{"compound": "h-FeYO3", "space_group": "P6_3/mmc, no. 194", "system": "(0001) biaxial strain, ε_∥ = +4.5%, ε_⊥ = 0", "method": "DFT (LDA)", "remark": "not the ground state", "density of states within about 0.2 eV of the Fermi level [states/eV per atom]": 0.843, "spin polarisation near the Fermi level [%]": -47.78, "largest spin moment on one atom [μB]": 3.056}
{"compound": "tetragonal CdZr", "space_group": "P4/nmm, no. 129", "method": "DFT-PBEsol", "formation energy [eV per atom]": -0.14}
{"compound": "orthorhombic ordered Sn0.5Si0.5O2", "space_group": "Cmmm, no. 65", "system": "(001) biaxial strain, ε_∥ = +1.5%, ε_⊥ = 0", "method": "DFT-PBE", "lowest optical phonon at the zone centre (negative if imaginary) [cm⁻¹]": 154.7, "mean electronic relative permittivity": 4.292}
{"compound": "pyrite-type CdS2", "space_group": "Pa-3, no. 205", "method": "DFT-PBEsol", "volume [Å³ per atom]": 20.7}
{"compound": "orthorhombic Cr4ZrSn5O15", "space_group": "Cmm2, no. 35", "method": "PBE+U", "formation energy [eV per atom]": -1.98}
{"compound": "monoclinic GeSi5", "space_group": "P2/m, no. 10", "method": "DFT-PBE", "theoretical band gap [eV]": 0.54}
{"compound": "cubic FeCo3", "space_group": "Pm-3m, no. 221", "system": "with the lattice vectors of Pt3Fe", "method": "DFT-PBEsol", "remark": "doubtful: the average over energy may be far from the value at the Fermi level itself, and can even change the other way", "density of states within about 0.2 eV of the Fermi level [states/eV per atom]": 1.381}
{"compound": "trigonal CSi3", "space_group": "P3m1, no. 156", "system": "(0001) in-plane biaxial strain of -1.2%", "method": "DFT-r2SCAN", "density of states within about 0.2 eV of the Fermi level [states/eV per atom]": 0.164, "energy relative to the unstrained cell [meV/atom]": 3.614, "mean in-plane stress, positive in tension [GPa]": -3.037}
{"compound": "monoclinic AlGa5N6", "space_group": "Cm, no. 8", "system": "(001) in-plane biaxial strain of -1.5%", "method": "DFT-PBE", "electron effective mass [electron masses]": 0.19}
{"compound": "BiInPBr", "system": "2D sheet, biaxial strain ε_∥ = +2%", "method": "DFT-PBE", "lowest optical phonon at the zone centre (negative if imaginary) [cm⁻¹]": 50.65}
{"compound": "α-Al2S3", "system": "(0001) biaxial strain, ε_∥ = +2%, ε_⊥ = 0", "method": "HSE06@PBE", "theoretical smallest direct gap [eV]": 4.283, "lab value": "unstrained Al2S3 (P61): band gap 4.1 eV"}
{"compound": "Rb2Te", "space_group": "P63/mmc", "method": "DFT-PBE", "hole mass (harmonic mean over directions) [m_e]": 0.459}
{"compound": "tetragonal TiZrPb2O6", "space_group": "I4/m, no. 87", "method": "LDA+U", "electron effective mass [electron masses]": 0.28}
{"compound": "tetragonal ordered PtCd0.5Zn0.5", "space_group": "P4/mmm, no. 123", "method": "PET-OMAD-S (machine-learned potential)", "volume [Å³ per atom]": 15.3, "lab value": "volume 15.22 Å³/atom (diffraction)"}
{"compound": "rhombohedral ordered AlAs0.75Sb0.25", "space_group": "R3m, no. 160", "system": "(0001) biaxial strain, ε_∥ = +2%, ε_⊥ = 0", "method": "GFN1-xTB (tight binding)", "remark": "without LO-TO splitting", "highest zone-center phonon [cm⁻¹]": 380}
{"compound": "monoclinic PbGeO3", "space_group": "Cm, no. 8", "method": "DFT-r2SCAN", "remark": "doubtful: it includes the strain energy of another functional's geometry", "formation energy [eV per atom]": -1.41}
{"compound": "InAl3O6", "space_group": "C2/m", "method": "MACE-MPA-0 (machine-learned potential)", "lowest optical phonon at the zone centre (negative if imaginary) [cm⁻¹]": 125.8}
{"compound": "rhombohedral InCo4Fe2Ge", "space_group": "R-3m, no. 166", "method": "DFT-PBE", "theoretical band gap [eV]": 0.00}
{"compound": "hexagonal ZnSe", "space_group": "P6_3/mmc, no. 194", "method": "SevenNet-l3i5 (machine-learned potential)", "formation energy [eV per atom]": -0.41, "lab value": "ZnSe (F-43m): formation enthalpy -163 kJ/mol (298 K)"}
{"compound": "trigonal HgSrBaAs2", "space_group": "P3m1, no. 156", "system": "+1.5% uniaxial deformation along [1-100]", "method": "DFT-PBEsol", "remark": "doubtful", "density of states within about 0.2 eV of the Fermi level [states/eV per atom]": 0.110}
{"compound": "orthorhombic Zr2PbBaO6", "space_group": "Pmm2, no. 25", "system": "(001) in-plane biaxial strain of -1.5%", "method": "DFT (LDA)", "electron effective mass [electron masses]": 0.64}
{"compound": "TiReSe4", "space_group": "P-6m2", "system": "at 2 GPa", "method": "PBE+D3(BJ)", "magnetic moment [μB per atom]": 0.07}
{"compound": "tetragonal WCaBa2S6", "space_group": "I4/m, no. 87", "system": "(001) biaxial strain, ε_∥ = -3%, ε_⊥ = 0", "method": "HSE06@PBE", "remark": "doubtful: the step to a band edge, which was taken from another method's bands, may not hold here", "theoretical smallest direct gap [eV]": 1.170}
{"compound": "CuInTe2", "space_group": "C2/m", "method": "MACE-MPA-0 (machine-learned potential)", "volume [Å³ per atom]": 25.4, "lab value": "CuInTe2 (I-42d): volume 29.33 Å³/atom (diffraction)"}